When trigonal LiSmPd$_2$P$_2$ (P$\bar{3}$m1, No. 164) (under uniaxial strain of -2.4% in the [1$\bar{1}$00] direction) is calculated with BEEF-vdW, the net moment is 0.9 μB per atom.

When orthorhombic SrCo$_2$O$_3$ (Cmmm, No. 65) is calculated with LAK (remark: doubtful), the net moment is 0.3 μB per atom.

When trigonal Co$_3$PtNi$_2$ (P3m1, No. 156) is calculated with hybrid DFT (HSE06), the net moment is 1.3 μB per atom.

When orthorhombic MnFe$_8$Ni$_3$ (Pmmm, No. 47) (at p = 7.5 GPa) is calculated with hybrid DFT (HSE06), the net moment is 2.5 μB per atom.

When Fe4Ir2GaSn (P-4m2) (on the lattice of Fe4Ir2GaGe) is calculated with vdW-DF-cx, the net moment is 1.2 μB per atom.

When MgFeCl6 (R-3) (spins ferromagnetic) is calculated with DFT (r2SCAN), the net moment is 0.5 μB per atom.

When monoclinic MnO$_4$ (P2/m, No. 10) (alternating spin-up and spin-down (010) planes) is calculated with HSE06+D3(BJ), the net moment is 0.2 μB per atom.

We ran r2SCAN+rVV10 on MnS2 (R-3m) and found that its net moment is 1.0 μB per atom.

When trigonal Sn$_2$VS$_3$Te$_3$ (P3m1, No. 156) is calculated with r2SCAN+rVV10, the net moment is 0.1 μB per atom.

We ran hybrid DFT (HSE06) on CdMn2O4 (Imma) and found that its net moment is 0.3 μB per atom.

When cubic MoRu (Pm$\bar{3}$m, No. 221) is calculated with DFT (LDA), the net moment is 0.0 μB per atom.

We ran DFT (LDA) on ScMnAu2 (P4/mmm) (on the lattice of ScMnPt2) and found that its net moment is 0.6 μB per atom.

When orthorhombic WMn$_2$AlB$_4$ (Pmmm, No. 47) is calculated with DFT (LDA), the net moment is 0.2 μB per atom.

When hexagonal manganese monoselenide (P6$_3$/mmc, No. 194) (↑↑↓↓ spin order) is calculated with DFT-PBEsol, the net moment is 0.0 μB per atom.

We ran OFR2 on rhombohedral CaMnF$_6$ (R$\bar{3}$, No. 148) and found that its net moment is 0.4 μB per atom.

When tetragonal FrMnSb (P4/nmm, No. 129) is calculated with DFT (LDA), the net moment is 0.0 μB per atom.

When HMnOI (Cmc21) is calculated with DFT-PBEsol, the net moment is 0.0 μB per atom.

We ran DFT (r2SCAN) on orthorhombic Mn$_3$Co$_5$ (Pmm2, No. 25) (+4.5% (001) biaxial strain) and found that its net moment is 2.3 μB per atom.

When trigonal RbMgCrCl$_6$ (P312, No. 149) (moments aligned ferromagnetically) is calculated with B3LYP, the net moment is 0.3 μB per atom.

We ran LAK on orthorhombic MnNF (Pmn2$_1$, No. 31) (at p = 4 GPa) and found that its net moment is 0.0 μB per atom.

When tetragonal FeCo$_2$Ni (I$\bar{4}$m2, No. 119) ((001) biaxial strain, ε$_∥$ = +1.6%, ε$_⊥$ = 0) is calculated with HISS (remark: doubtful: the cells may be in different spin or electronic states, so their differences needn't come from the stated change), the net moment is 2.0 μB per atom.

When tetragonal Ti$_2$FePd$_9$ (P4/mmm, No. 123) (+1.5% [001]/[100] shear strain) is calculated with DFT-PBEsol, the net moment is 0.4 μB per atom.

When Ir3Co4Rh (P4mm) (at 4.5 GPa) is calculated with DFT (r2SCAN), the net moment is 1.1 μB per atom.

We ran BEEF-vdW on cubic nickelous fluoride (Pa$\bar{3}$, No. 205) (constrained to the PdF$_2$ lattice) and found that its net moment is 0.7 μB per atom.

When tetragonal MgMnSe$_2$ (P$\bar{4}$m2, No. 115) (at p = 6 GPa) is calculated with DFT (LDA), the net moment is 1.2 μB per atom.

As measured, Mn3Ge (D0_22, I4/mmm) has a saturation moment per atom of 0.23 μB (298 K, composition Mn3.4Ge). When cubic Mn$_3$Ge (Pm$\bar{3}$m, No. 221) (two-up, one-down spin sequence) is calculated with OFR2, the net moment is 0.4 μB per atom.

We ran HSE12s on orthorhombic EuZn (Pnma, No. 62) (constrained to the EuAg lattice) and found that its net moment is 3.8 μB per atom.

We ran DFT (r2SCAN) on tetragonal Ba$_2$CuFeO$_3$S (P4/nmm, No. 129) and found that its net moment is 0.6 μB per atom.

We ran TASK on rhombohedral MnRu$_2$Li (R$\bar{3}$m, No. 166) (at p = 6 GPa) and found that its net moment is 0.0 μB per atom.

In the lab, unstrained Fe2CoSi (F-43m) shows a saturation moment per atom of 1.22 μB (polycrystal, 5 K, SQUID magnetometry at 5 T). We ran DFT-PBEsol on XA-type Fe$_2$CoSi (+2% (001) biaxial strain) and found that its net moment is 1.2 μB per atom.

As measured, Fe3Sn2 (R-3m) has a net moment of 1.26 μB/atom (roughly, at 5 K, by magnetometry, on a single crystal). We ran DFT-PBEsol on rhombohedral Fe$_3$Sn$_2$ (R$\bar{3}$m, No. 166) and found that its net moment is 1.2 μB per atom.

We ran DFT (r2SCAN) on tetragonal FePt$_6$Pd (I4/mmm, No. 139) and found that its net moment is 0.0 μB per atom.